At the DFT (PBEsol) level, Se (C2/m) (4.5 GPa) shows a V/N of 21 Å^3/atom. When Se (P21/c) at ambient pressure is measured, the volume is 30.13 Å³/atom (diffraction). At the DFT (PBEsol) level, Fe2CoPtNi8 (Amm2) (-3.6% uniaxial strain along [001]) shows a longest center-to-vertex distance in the Pt coordination polyhedron of 2.537 Å and a strain averaged over the two transverse directions of 1.071 %. At the PET-OMat-S (machine-learned potential) level, Ag2PdH4 (I4/mmm) shows a lowest optical phonon frequency at Γ (imaginary shown as negative) of -343.6 cm^-1. At the DFT (PBEsol) level, Re3N (P-6m2) (ε_biax = +3% in the (11-20) plane, all other strains zero) (remark: doubtful: the k-mesh, or the interpolation on it, may be too coarse) shows an electronic DOS in a window of about ±0.2 eV centered on the Fermi energy of 0.485 states/eV per atom and an average electron speed at the Fermi level of 5.573 10⁵ m/s. At the DFT (PBE) level, BaSc2NbO6 (R32) (at the lattice parameters of SrSc2NbO6) shows an electronic DOS in a window of about ±0.2 eV centered on the Fermi energy of 0.528 states/eV per atom. According to DFT (PBE), cubic Li3Bi has a me* of 0.35 m_e. According to SevenNet-l3i5+D3(BJ) (machine-learned potential), ordered Mo0.25W0.75S2 (R3m) (-1.5% (0001) biaxial strain) has an E_strained − E_unstrained of 7.142 meV/atom and a ⟨σ∥⟩ (tension positive) of -4.548 GPa. According to DFT (r2SCAN), an isolated sheet of ZrTe2 has a lowest optical phonon frequency at Γ (imaginary shown as negative) of 100.9 cm^-1. At the DFT (r2SCAN) level, RuWO5 (Amm2) (+1.5% (100) biaxial strain) (remark: doubtful: it includes the strain energy of another functional's geometry) shows an E_strained − E_unstrained of 5.380 meV/atom. At the SevenNet-l3i5 (machine-learned potential) level, PdNiCuAg (Cm) shows an isotropic shear modulus μ (Hill approximation) of 45.60 GPa, a VRH-averaged elastic modulus E of 123.5 GPa, a ν (Hill average) of 0.355, a longitudinal acoustic velocity (polycrystalline average) of 4.533 km/s, a S-wave velocity of the polycrystalline material of 2.151 km/s and a Debye temperature ΘD from the average sound velocity of 297.7 K. According to DFT (PBE), CsGaS2-mC16 (C2/c) (+1% axial strain in the [010] direction) has a longest center-to-vertex distance in the S coordination polyhedron of 2.326 Å and a strain averaged over the two transverse directions of -0.258 %. According to DFT (PBE), FeCoPtNi (Pmmm) (+1% axial strain in the [010] direction) has a total magnetic moment per atom of 1.4 μ_B/atom. In the lab, unstrained Fe0.25Co0.25Ni0.25Pt0.25 (alloy, Fm-3m) shows a saturation moment per atom of 1.456 μB (50 K, isothermal magnetization curve).